Simulation summary

In the lab, BiSe (Fm-3m) shows a volume of 26.87 Å³/atom (diffraction).
Q: What does PBE+D4 give for rocksalt BiSe?
A: The cell volume per atom is 28 Å³ per atom.

Task: estimate the PET-OMat-S (machine-learned potential) result for NiZrSi2 (Pmm2, orthorhombic).
Answer: cell volume per atom 15 Å³ per atom

When unstrained Ge (Fd-3m) is measured, the volume is 22.63 Å³/atom (298 K, diffraction).
Q: What does rev-vdW-DF2 give for Ge-IV (-1% isotropic strain within the (111) plane)?
A: The cell volume per atom is 22 Å³ per atom.

Q: What does DFT-PBEsol give for Pb2TiSnO6 (I4mm) (-1% biaxial strain in the (001) plane)?
A: The cell volume per atom is 13 Å³ per atom.

Q: What does SevenNet-0 (machine-learned potential) give for Ru2TiSr3O9 (Cmmm, orthorhombic) (uniaxially strained by +1.5% along [100])?
A: The cell volume per atom is 13 Å³ per atom.

Q: What does DFT-PBEsol give for SnGe3O8 (Cmmm)?
A: The cell volume per atom is 10 Å³ per atom.

Task: estimate the DFT-PBE result for GaInAs2 (Cm, monoclinic).
Answer: cell volume per atom 27 Å³ per atom

Q: What does DFT-PBEsol give for MoW3 (R-3m, rhombohedral)?
A: The cell volume per atom is 16 Å³ per atom.